[PET-OMAD-S (machine-learned potential)] ordered Cd0.8Hg0.2Se (space group I-4): V/N = 28.3 Å³/atom
[PET-OMAD-S (machine-learned potential)] Pb4SbSe2Br (space group I4/mmm): V/N = 30.2 Å³/atom
[HSE06] Ge7S5Se2 (space group R-3m): V/N = 20.4 Å³/atom
[PBEsol] Ba2SrSeO6 (space group Fm-3m): V/N = 14.5 Å³/atom
[PBEsol] PbSi3CGe3 (space group Amm2), +2.25% biaxial strain in the (010) plane: V/N = 19.1 Å³/atom
[PET-OMat-S (machine-learned potential)] Sc2Ir3Ga (space group R-3m): V/N = 16.8 Å³/atom
[r²SCAN] YAlF6 (space group Fm-3m): V/N = 15.7 Å³/atom
[HSE06] Mg2La2Pd (space group I4/mmm), -1.5% biaxial strain in the (001) plane: V/N = 27.1 Å³/atom
[HSE06] Sr2Mg2PdPtSi4 (space group C222): V/N = 19.5 Å³/atom
[TM] ScInCdAl (space group Pmmm): V/N = 19.8 Å³/atom
[MACE-MPA-0 (machine-learned potential)] Mg3SnTe4 (space group R-3m): V/N = 28.3 Å³/atom
[PET-MAD-S 1.6 (machine-learned potential)] HfNb3C2N2 (space group Pmmm): V/N = 11.3 Å³/atom
[PET-OMAD-S (machine-learned potential)] Tl2Ga2AlSb5 (space group R3m): V/N = 31.8 Å³/atom
[BEEF-vdW] HfTa3CN3 (space group Pm-3m): V/N = 11.1 Å³/atom
[r²SCAN] Ta2NbWRu2 (space group Cmmm), at 15 GPa: V/N = 15.3 Å³/atom
[LDA] fluorite-type PtAl2, -1.2% uniaxial strain along [001]: V/N = 16.8 Å³/atom [experiment: unstrained PtAl2 (Fm-3m): volume 17.20 Å³/atom (diffraction)]
[HSE06] HgAg2I4 (space group I-42m): V/N = 40.0 Å³/atom [experiment: HgAg2I4 (I-4): volume 36.01 Å³/atom (diffraction)]
[PBEsol] In6NP4As (space group R3), +1% biaxial strain in the (0001) plane: V/N = 24.1 Å³/atom
[r²SCAN+D3(BJ)] Cs2GeCl5I (space group I4mm), +1.5% biaxial strain in the (110) plane: V/N = 32.6 Å³/atom
[HSE12s+SOC] Pb4CdSTe4 (space group R3m): V/N = 31.3 Å³/atom
[PBEsol+D3(BJ)] CNH6F (space group R3m): V/N = 8.0 Å³/atom
[PET-OMat-S (machine-learned potential)] ScLa (space group P-6m2): V/N = 30.7 Å³/atom
[PBEsol] SrAg2GaS4 (space group I-42m): V/N = 20.9 Å³/atom
[SevenNet-0+D3(BJ) (machine-learned potential)] RuNO2F6 (space group Cmmm), at 3 GPa: V/N = 12.5 Å³/atom